Mg₃P₂Se₂Sn (Pmc2₁) | r2SCAN+rVV10 | volume 25.4 Å³/atom
ordered CsGe₀.₅Si₀.₅ (P23) | DFT-r2SCAN | volume 40.1 Å³/atom
iron carbide (P6₃22) | DFT-r2SCAN | volume 10.2 Å³/atom [observed: Fe3C (Pnma): volume = 9.70 Å³/atom (300 K, diffraction)]
BaAg₂MnO₆ (barium silver manganese oxide) (P1) | DFT-r2SCAN | volume 14.7 Å³/atom
ZnFeAl₂Te₆ (zinc iron aluminum telluride) (P1) | r2SCAN+rVV10 | volume 30.3 Å³/atom
AcZr₅Ga₃ intermetallic (Pbcm) | DFT-r2SCAN | volume 22.5 Å³/atom
VPdCuP₂ (vanadium palladium copper phosphide) (P2₁/m) | r2SCAN+rVV10 | volume 13.3 Å³/atom
CoCuFeN₄NiSr₂ (P1̄) | DFT-r2SCAN | volume 13.6 Å³/atom
Ba₅C₂F₂ (Cm) | DFT-r2SCAN | volume 36.3 Å³/atom
α-quartz germania | r2SCAN+U | volume 13.6 Å³/atom [observed: volume = 13.53 Å³/atom (diffraction)]
wurtzite AlN (P63mc) | DFT-r2SCAN | volume 10.4 Å³/atom [observed: volume = 10.43 Å³/atom (diffraction)]
FIr₂O₃ (P2/m) | DFT-r2SCAN | volume 11.2 Å³/atom